Calculated properties

PET-OMat-S+D3(BJ) (machine-learned potential) gives Ga4Se3Te (No. 156) an elastic stiffness c44 of 9.59 GPa and a Poisson's ratio (Voigt–Reuss–Hill average) of 0.252.

Measurements on unstrained ZrN (rock salt, Fm-3m) find a C44 of 138 GPa. DFT (PBE) predicts that ZrN (Fm-3m) (on the lattice of InN) has an elastic stiffness c44 of 109.4 GPa.

PET-MAD-S 1.6 (machine-learned potential) gives 2H delafossite copper indium oxide an elastic stiffness c44 of 18.00 GPa, a Poisson's ratio (Voigt–Reuss–Hill average) of 0.374, a longitudinal acoustic velocity (polycrystalline average) of 5.348 km/s, a transverse wave speed c_T in a polycrystalline solid of 2.396 km/s and a θ_D from elastic constants of 336.8 K.

PET-MAD-S 1.6 (machine-learned potential) gives Al2N5Sc2Y (No. 166) an elastic stiffness c44 of 135.7 GPa.

rigid-ion Morse (force field) gives CoMg5O6 (No. 156) an elastic stiffness c44 of 40.40 GPa, a Poisson's ratio (Voigt–Reuss–Hill average) of 0.384, a longitudinal acoustic velocity (polycrystalline average) of 7.002 km/s, a transverse wave speed c_T in a polycrystalline solid of 3.041 km/s and a θ_D from elastic constants of 446.1 K.

MACE-MPA-0 (machine-learned potential) predicts that CdHgS3Zn (No. 156) has an elastic stiffness c44 of 15.34 GPa, a Poisson's ratio (Voigt–Reuss–Hill average) of 0.348, a longitudinal acoustic velocity (polycrystalline average) of 3.814 km/s, a transverse wave speed c_T in a polycrystalline solid of 1.840 km/s and a θ_D from elastic constants of 212.1 K.

PET-OMat-S (machine-learned potential) predicts that C6Si5Ta (No. 157) has an elastic stiffness c44 of 116.6 GPa, a Poisson's ratio (Voigt–Reuss–Hill average) of 0.227, a longitudinal acoustic velocity (polycrystalline average) of 8.728 km/s, a transverse wave speed c_T in a polycrystalline solid of 5.185 km/s and a θ_D from elastic constants of 766.7 K.

MACE-MPA-0 (machine-learned potential) gives NbC (columbium carbide) (No. 187) (in the NbN lattice) an elastic stiffness c44 of 51.90 GPa.

When CuInTe2 (I-42d) is measured, the longitudinal speed of sound is 3.516 km/s (polycrystal, 295 K, ultrasonic pulse-echo), the transverse speed of sound is 1.853 km/s (polycrystal, 295 K, ultrasonic pulse-echo) and the Debye temperature is 191.4 K (T to 0 K limit). When CuInTe2 (I-42d) is measured, the Poisson's ratio is 0.313. PET-MAD-S 1.6 (machine-learned potential) predicts that CuInTe2 (copper indium ditelluride) (No. 166) has an elastic stiffness c44 of 26.63 GPa, a Poisson's ratio (Voigt–Reuss–Hill average) of 0.351, a longitudinal acoustic velocity (polycrystalline average) of 3.368 km/s, a transverse wave speed c_T in a polycrystalline solid of 1.613 km/s and a θ_D from elastic constants of 185.2 K.

PET-OMat-S (machine-learned potential) gives Co3Fe2Pt3 (No. 115) an elastic stiffness c44 of 122.1 GPa, a Poisson's ratio (Voigt–Reuss–Hill average) of -0.188, a longitudinal acoustic velocity (polycrystalline average) of 3.265 km/s, a transverse wave speed c_T in a polycrystalline solid of 2.485 km/s and a θ_D from elastic constants of 337.4 K.

MACE-MPA-0 (machine-learned potential) predicts that LaNa2NdO4 (No. 119) has an elastic stiffness c44 of 45.62 GPa, a Poisson's ratio (Voigt–Reuss–Hill average) of 0.292, a longitudinal acoustic velocity (polycrystalline average) of 5.340 km/s, a transverse wave speed c_T in a polycrystalline solid of 2.894 km/s and a θ_D from elastic constants of 379.9 K.

PET-OMat-S (machine-learned potential) predicts that MgSeSnTe (No. 160) has an elastic stiffness c44 of 19.83 GPa, a Poisson's ratio (Voigt–Reuss–Hill average) of 0.286, a longitudinal acoustic velocity (polycrystalline average) of 3.550 km/s, a transverse wave speed c_T in a polycrystalline solid of 1.944 km/s and a θ_D from elastic constants of 214.2 K.

PET-OMAD-S (machine-learned potential) gives MoN3TaW (No. 156) an elastic stiffness c44 of 122.2 GPa, a Poisson's ratio (Voigt–Reuss–Hill average) of 0.309, a longitudinal acoustic velocity (polycrystalline average) of 6.255 km/s, a transverse wave speed c_T in a polycrystalline solid of 3.289 km/s and a θ_D from elastic constants of 504.6 K.

DFT (PBEsol) predicts that CIn (No. 225) has an elastic stiffness c44 of 56.44 GPa, a Poisson's ratio (Voigt–Reuss–Hill average) of 0.304, a longitudinal acoustic velocity (polycrystalline average) of 5.399 km/s, a transverse wave speed c_T in a polycrystalline solid of 2.864 km/s and a θ_D from elastic constants of 399.9 K.

PET-OMAD-S (machine-learned potential) gives MoN2W (No. 156) an elastic stiffness c44 of 55.25 GPa.

PET-OMat-S (machine-learned potential) predicts that MnO6Sr2V (No. 123) has an elastic stiffness c44 of 89.63 GPa, a Poisson's ratio (Voigt–Reuss–Hill average) of 0.239, a longitudinal acoustic velocity (polycrystalline average) of 6.687 km/s, a transverse wave speed c_T in a polycrystalline solid of 3.917 km/s and a θ_D from elastic constants of 564.3 K.

DFT (PBE) predicts that L12 Ga3Sc (No. 221) (in the ScAl3 lattice) has an elastic stiffness c44 of 35.79 GPa, a Poisson's ratio (Voigt–Reuss–Hill average) of 0.288, a longitudinal acoustic velocity (polycrystalline average) of 4.566 km/s, a transverse wave speed c_T in a polycrystalline solid of 2.491 km/s and a θ_D from elastic constants of 319.8 K.

optB88-vdW gives Ge2SiSn (No. 115) (remark: doubtful: differences from other cells or methods may come from unequal k-meshes, smearings or other settings) an elastic stiffness c44 of 45.97 GPa.

PET-OMAD-S (machine-learned potential) predicts that chalcopyrite CdSb2Sn has an elastic stiffness c44 of 27.68 GPa, a Poisson's ratio (Voigt–Reuss–Hill average) of 0.296, a longitudinal acoustic velocity (polycrystalline average) of 3.562 km/s, a transverse wave speed c_T in a polycrystalline solid of 1.919 km/s and a θ_D from elastic constants of 196.4 K.

rigid-ion Morse (force field) gives GeO6SnZn2 (No. 146) an elastic stiffness c44 of 105.8 GPa, a Poisson's ratio (Voigt–Reuss–Hill average) of 0.279, a longitudinal acoustic velocity (polycrystalline average) of 7.229 km/s, a transverse wave speed c_T in a polycrystalline solid of 4.003 km/s and a θ_D from elastic constants of 611.9 K.

GFN1-xTB (tight binding) predicts that AlGa2P3 (No. 119) has an elastic stiffness c44 of 47.14 GPa, a Poisson's ratio (Voigt–Reuss–Hill average) of 0.274, a Vickers hardness (empirical model) of 5.590 GPa, a longitudinal acoustic velocity (polycrystalline average) of 6.052 km/s, a transverse wave speed c_T in a polycrystalline solid of 3.377 km/s and a θ_D from elastic constants of 398.8 K.

SevenNet-l3i5 (machine-learned potential) gives MoN2Zr (No. 164) an elastic stiffness c44 of 110.3 GPa, a Poisson's ratio (Voigt–Reuss–Hill average) of 0.380, a longitudinal acoustic velocity (polycrystalline average) of 7.586 km/s, a transverse wave speed c_T in a polycrystalline solid of 3.343 km/s and a θ_D from elastic constants of 499.1 K.

PBE+D4 gives In3As2Sb (I-4m2) (remark: doubtful) an elastic stiffness c44 of 28.68 GPa, a Poisson's ratio (Voigt–Reuss–Hill average) of 0.308, a Vickers hardness (empirical model) of 3.289 GPa, a longitudinal acoustic velocity (polycrystalline average) of 3.767 km/s, a transverse wave speed c_T in a polycrystalline solid of 1.985 km/s and a θ_D from elastic constants of 210.7 K.

MACE-MPA-0 (machine-learned potential) gives C4Nb4Ta3V (No. 156) an elastic stiffness c44 of 83.47 GPa.

PET-OMat-S (machine-learned potential) predicts that S8Sn3V (No. 166) has an elastic stiffness c44 of 24.48 GPa, a Poisson's ratio (Voigt–Reuss–Hill average) of 0.241, a longitudinal acoustic velocity (polycrystalline average) of 4.176 km/s, a transverse wave speed c_T in a polycrystalline solid of 2.440 km/s and a θ_D from elastic constants of 281.8 K.

PET-MAD-S 1.6 (machine-learned potential) predicts that Al3PAsSb (P3m1) has an elastic stiffness c44 of 33.19 GPa, a Poisson's ratio (Voigt–Reuss–Hill average) of 0.264, a Vickers hardness (empirical model) of 5.427 GPa, a longitudinal acoustic velocity (polycrystalline average) of 5.629 km/s, a transverse wave speed c_T in a polycrystalline solid of 3.189 km/s and a θ_D from elastic constants of 365.1 K.

r2SCAN meta-GGA predicts that Sn7Si (P3m1) has an elastic stiffness c44 of 23.41 GPa, a Poisson's ratio (Voigt–Reuss–Hill average) of 0.254, a Vickers hardness (empirical model) of 4.086 GPa, a longitudinal acoustic velocity (polycrystalline average) of 3.910 km/s, a transverse wave speed c_T in a polycrystalline solid of 2.246 km/s and a θ_D from elastic constants of 231.0 K.

EAM (force field) predicts that AlCoNi2 (No. 160) (remark: doubtful: it relaxed to a cell whose proportions differ from the given one's by over 8%) has an elastic stiffness c44 of 35.89 GPa, a Poisson's ratio (Voigt–Reuss–Hill average) of 0.328, a longitudinal acoustic velocity (polycrystalline average) of 5.046 km/s, a transverse wave speed c_T in a polycrystalline solid of 2.551 km/s and a θ_D from elastic constants of 370.9 K.

Stillinger-Weber (force field) predicts that Hg5Se4Te (No. 119) has an elastic stiffness c44 of 21.39 GPa, a Poisson's ratio (Voigt–Reuss–Hill average) of 0.342, a longitudinal acoustic velocity (polycrystalline average) of 2.955 km/s, a transverse wave speed c_T in a polycrystalline solid of 1.447 km/s and a θ_D from elastic constants of 157.1 K.

MACE-MPA-0 (machine-learned potential) gives CuInPb2 (No. 123) an elastic stiffness c44 of 9.31 GPa, a Poisson's ratio (Voigt–Reuss–Hill average) of 0.430, a longitudinal acoustic velocity (polycrystalline average) of 2.317 km/s, a transverse wave speed c_T in a polycrystalline solid of 0.814 km/s and a θ_D from elastic constants of 93.40 K.

EAM (force field) gives FeCoPt (P3m1) an elastic stiffness c44 of 43.95 GPa, a Poisson's ratio (Voigt–Reuss–Hill average) of 0.374, a longitudinal acoustic velocity (polycrystalline average) of 4.158 km/s, a transverse wave speed c_T in a polycrystalline solid of 1.862 km/s and a θ_D from elastic constants of 270.9 K.

PET-OMAD-S (machine-learned potential) gives Sn5C4Ge (R3m) (remark: doubtful: it relaxed to a cell whose proportions differ from the given one's by over 8%) an elastic stiffness c44 of 37.09 GPa, a Poisson's ratio (Voigt–Reuss–Hill average) of 0.319, a longitudinal acoustic velocity (polycrystalline average) of 4.893 km/s, a transverse wave speed c_T in a polycrystalline solid of 2.524 km/s and a θ_D from elastic constants of 321.6 K.